{"formula": "NiAs-type nickel(II) telluride", "sg": "#194", "case": "-0.5% (0001) biaxial strain", "xc": "GGA-PBE", "remark": "doubtful", "average band velocity magnitude at EF [10⁵ m/s]": 4.912}
{"formula": "ordered PbS0.25Se0.25Te0.5", "sg": "#156", "xc": "GGA-PBE", "harmonic mean of the directional hole effective masses [m_0]": 0.666}
{"formula": "WMo2N3", "sg": "#187", "xc": "GGA-PBE", "electronic DOS in a window of about ±0.2 eV centered on the Fermi energy [states/eV per atom]": 0.545}
{"formula": "ordered W0.5Mo0.5N", "sg": "#187", "case": "+2% biaxial strain parallel to (0001), zero out-of-plane strain", "xc": "GGA-PBE", "remark": "without LO-TO splitting", "top zone-centre optical mode [cm^-1]": 470}
{"formula": "AlIn3As4", "sg": "Cm", "xc": "r²SCAN", "average volume per atom [Å³ per atom]": 27}
{"formula": "BiNb2Ge2Sb", "sg": "#99", "xc": "GGA-PBEsol", "average volume per atom [Å³ per atom]": 19}
{"formula": "ordered MgSn0.5Si0.5O3", "sg": "#146", "case": "uniaxial [0001] strain of +2.4%", "xc": "GGA-PBE", "remark": "without LO-TO splitting", "top zone-centre optical mode [cm^-1]": 663}
{"formula": "cervantite (antimony tetroxide)", "xc": "MACE-MPA-0 (machine-learned potential)", "average volume per atom [Å³ per atom]": 14, "observed": "volume 12.83 Å³/atom (diffraction)"}
{"formula": "WCrO6", "case": "sheet, +2% biaxial strain in its plane", "xc": "GGA-PBEsol", "theoretical min. direct gap [eV]": 1.186}
{"formula": "ordered Ge0.125Si0.875", "sg": "#25", "case": "applied [100]–[010] shear of +3%", "xc": "GFN1-xTB (tight binding)", "remark": "doubtful: the gap is so narrow that the bands may be inverted", "electron effective mass m* [m_0]": 0.35}
{"formula": "K4ZnCSe", "sg": "#160", "xc": "r²SCAN", "remark": "doubtful: it includes the strain energy of another functional's geometry", "ΔHf [eV per atom]": -0.1}
{"formula": "TiZr2SiO8", "sg": "#35", "xc": "MACE-MPA-0 (machine-learned potential)", "average volume per atom [Å³ per atom]": 11}
{"formula": "cubic strontium titanate", "sg": "#221", "case": "+1.6% (001) biaxial strain", "xc": "GGA-PBE", "lowest zone-centre optic mode frequency (negative when imaginary) [cm^-1]": -207.9, "one-third of the trace of the high-frequency dielectric tensor": 6.386, "observed": "unstrained SrTiO3 (Pm-3m): electronic permittivity 6.1 (from refractive index squared)"}
{"formula": "B2NP", "sg": "P-6m2", "xc": "optB86b-vdW", "harmonic mean of the directional hole effective masses [m_0]": 0.118}
{"formula": "SiPbN2F2", "sg": "#65", "xc": "LDA", "remark": "doubtful: it includes the strain energy of another functional's geometry", "ΔHf [eV per atom]": -1.0}
{"formula": "Zr2S3Se", "sg": "R3m", "xc": "optB88-vdW", "remark": "doubtful: it includes the strain energy of another functional's geometry", "ΔHf [eV per atom]": -1.5}
{"formula": "hexagonal close-packed palladium", "xc": "GGA-PBEsol", "average volume per atom [Å³ per atom]": 15, "observed": "Pd (Fm-3m): volume 14.71 Å³/atom (diffraction)"}
{"formula": "ScSiGeNbO8", "sg": "#119", "xc": "r²SCAN", "unit-cell edge length a [Å]": 6.554, "lattice parameter c [Å]": 6.061, "theoretical density [g/cm^3]": 4.676, "mean nearest-neighbour distance [Å]": 1.747}
{"formula": "ordered PbSe0.875Te0.125", "sg": "#12", "case": "+1% (100) biaxial strain", "xc": "r²SCAN", "maximum first-shell bond length around tellurium [Å]": 3.209, "lattice strain Δd/d0 of the (100) planes [%]": -1.039}
{"formula": "silica", "sg": "#198", "xc": "MACE-MPA-0 (machine-learned potential)", "average volume per atom [Å³ per atom]": 16, "observed": "volume 15.29 Å³/atom (diffraction)"}
{"formula": "ordered Ge0.25Si0.75", "sg": "#160", "case": "P = 1.5 GPa", "xc": "Tersoff (force field)", "average volume per atom [Å³ per atom]": 20}
{"formula": "ordered SnMoS3.5Se0.5", "sg": "#156", "case": "uniaxial ε_[11-20] = +1.5%, ε⊥ = 0", "xc": "PBE+D3(BJ)", "electronic DOS in a window of about ±0.4 eV centered on the Fermi energy [states/eV per atom]": 0.190, "total energy per atom referenced to zero strain [meV/atom]": 2.090, "uniaxial normal stress (compression negative) [GPa]": 2.313}
{"formula": "ordered TiW0.5Mo0.5Si2", "sg": "#6", "case": "+2% (001) biaxial strain", "xc": "WC", "electronic DOS in a window of about ±0.2 eV centered on the Fermi energy [states/eV per atom]": 0.464}
{"formula": "Fe6Co5Ni", "sg": "#65", "xc": "EAM (force field)", "lowest zone-centre optic mode frequency (negative when imaginary) [cm^-1]": 79.58}
{"formula": "ordered HfSSe0.5Te0.5", "sg": "#8", "xc": "LDA", "remark": "doubtful: it includes the strain energy of another functional's geometry", "ΔHf [eV per atom]": -1.4}
{"formula": "Cd6S3SeTe2", "sg": "#156", "case": "uniaxial [11-20] strain of +0.75%", "xc": "GGA-PBEsol", "unit-cell edge length a [Å]": 4.302, "lattice parameter c [Å]": 21.11, "theoretical density [g/cm^3]": 5.389, "mean nearest-neighbour distance [Å]": 2.608, "minimum first-shell coordination distance d_min of Se [Å]": 2.623, "maximum first-shell bond length around selenium [Å]": 2.641}
{"formula": "Ti3VSi8", "sg": "#38", "case": "-0.8% (001) biaxial strain", "xc": "r²SCAN", "average volume per atom [Å³ per atom]": 14}
{"formula": "Cd2MnZnTe4", "sg": "Cm", "case": "+3% uniaxial strain along [100]", "xc": "GGA-PBEsol", "theoretical VBM–CBM gap [eV]": 0.5}
{"formula": "AgSe", "sg": "#66", "xc": "LDA", "average volume per atom [Å³ per atom]": 24}
{"formula": "TiW", "sg": "Pm-3m", "case": "+0.5% biaxial strain in the (001) plane", "xc": "GGA-PBE", "average volume per atom [Å³ per atom]": 16}
{"formula": "Al4PAs3", "sg": "Pmm2", "case": "+3% biaxial strain in the (001) plane", "xc": "GFN1-xTB (tight binding)", "total energy per atom referenced to zero strain [meV/atom]": 9.246, "avg. in-plane stress (+ = tension) [GPa]": 2.182}
{"formula": "Co3Ni3Sn4S4", "sg": "#8", "case": "+0.8% (001) biaxial strain", "xc": "GGA-PBEsol", "average volume per atom [Å³ per atom]": 15}